PBE gives Pb2BiNbO6 [P4/mmm] an average volume per atom of 15.9 A^3/atom.
PBEsol predicts that Zn3InAlO6 [R3m] (-1% biaxial strain in the (0001) plane) has an average volume per atom of 11.3 A^3/atom.
Experiment gives unstrained Fe2O3 (C2/c) a volume of 10.07 Å³/atom (293 K, diffraction). PBEsol predicts that iron sesquioxide [#167] (-4.5% biaxial strain in the (0001) plane) has an average volume per atom of 8.2 A^3/atom.
MACE-MPA-0 (machine-learned potential) gives Hf1 Si8 Ti1 V2 [#8] (+0.5% biaxial strain in the (001) plane) an average volume per atom of 14.2 A^3/atom.
r2SCAN gives TiCoSi [P-62m] (-0.5% biaxial strain in the (0001) plane) an average volume per atom of 12.6 A^3/atom.
LDA predicts that CoNiGe4 [R-3m] (+1% uniaxial strain along [0001]) has an average volume per atom of 14.4 A^3/atom.
PET-OMat-S+D3(BJ) (machine-learned potential) predicts that ZnSiN2 [R3m] (-2.4% biaxial strain in the (0001) plane) has an average volume per atom of 10.1 A^3/atom.
Measurements on Au (Fm-3m) find a volume of 16.96 Å³/atom (diffraction). PET-OMat-S (machine-learned potential) gives bcc gold an average volume per atom of 18.0 A^3/atom.
PET-OMAD-S (machine-learned potential) gives C6 Ta5 Zr1 [#10] (-1% biaxial strain in the (001) plane) an average volume per atom of 11.1 A^3/atom.
r2SCAN gives rock-salt SrTe [Fm-3m] (-1% uniaxial strain along [111]) an average volume per atom of 37.5 A^3/atom.
CHGNet 0.3.0 (machine-learned potential) predicts that As2 Ga5 P3 [#160] has an average volume per atom of 21.8 A^3/atom.
Measurements on Tl (P63/mmc) find a volume of 28.57 Å³/atom (297 K, diffraction). r2SCAN gives thallium metal [#194] an average volume per atom of 30.0 A^3/atom.
When Ag (Fm-3m) is measured, the volume is 17.05 Å³/atom (293 K, diffraction). PBE predicts that fcc elemental silver has an average volume per atom of 17.8 A^3/atom.
PBE predicts that Nb1 P2 Ta1 [#12] has an average volume per atom of 16.6 A^3/atom.
PBEsol gives As1 Na1 [#19] (at 1 GPa) an average volume per atom of 23.0 A^3/atom.
Experiment gives unstrained ZrAl3 (I4/mmm) a volume of 17.34 Å³/atom (diffraction). r2SCAN gives D023 zirconium trialuminide [#139] (+1% biaxial strain in the (001) plane) an average volume per atom of 17.5 A^3/atom.
MACE-MPA-0 (machine-learned potential) gives Co1 Ni1 Ru2 Si8 [#160] (at 12 GPa) an average volume per atom of 13.3 A^3/atom.
PBEsol gives L10 iron palladium an average volume per atom of 13.3 A^3/atom.
LDA gives RbNaH4N2 [Pm] (at 3 GPa) an average volume per atom of 10.8 A^3/atom.
vdW-DF-cx predicts that ThB12 [Fm-3m] (at 10 GPa) has an average volume per atom of 8.1 A^3/atom.
GFN1-xTB (tight binding) gives Nb1 S7 Se1 W3 [#6] (+1% uniaxial strain along [100]) an average volume per atom of 17.1 A^3/atom.
r²SCAN+D3(BJ) predicts that Pt1 S2 Se2 Zr1 [#156] has an average volume per atom of 22.0 A^3/atom.
Measurements on TiCu (P4/nmm) at ambient pressure find a volume of 14.22 Å³/atom (diffraction). EAM (force field) gives gamma-TiCu [#129] (at 6 GPa) an average volume per atom of 14.1 A^3/atom.
PBEsol gives Al2 In1 O6 Sc1 [#146] (+1% biaxial strain in the (11-20) plane) an average volume per atom of 10.1 A^3/atom.
SevenNet-l3i5+D3(BJ) (machine-learned potential) predicts that Cu2InAlS4 [I-4] has an average volume per atom of 19.4 A^3/atom.
PET-OMat-S (machine-learned potential) gives Mg2 O3 Zn1 [#156] (+1.6% biaxial strain in the (0001) plane) an average volume per atom of 12.4 A^3/atom.
PBE predicts that H1 Ni1 Ta1 [#38] has an average volume per atom of 10.3 A^3/atom.
MACE-MPA-0 (machine-learned potential) predicts that Ag2 Ni3 Sn2 [#12] (-3.6% biaxial strain in the (001) plane) has an average volume per atom of 17.2 A^3/atom.
PET-OMat-S (machine-learned potential) predicts that La3Co2 [R-3] has an average volume per atom of 24.8 A^3/atom.
PBE gives Bi1 Li1 O6 Ti2 [#25] an average volume per atom of 13.8 A^3/atom.
PBEsol gives Ca2TiPbO6 [Fm-3m] an average volume per atom of 13.0 A^3/atom.
Measurements on unstrained LuTaO4 (P2/c) find a volume of 11.92 Å³/atom (diffraction). PBE gives lutetium tantalate [#13] (+0.75% uniaxial strain along [100]) (remark: doubtful: this method may have relaxed the cell to another structure than the given one) an average volume per atom of 12.6 A^3/atom.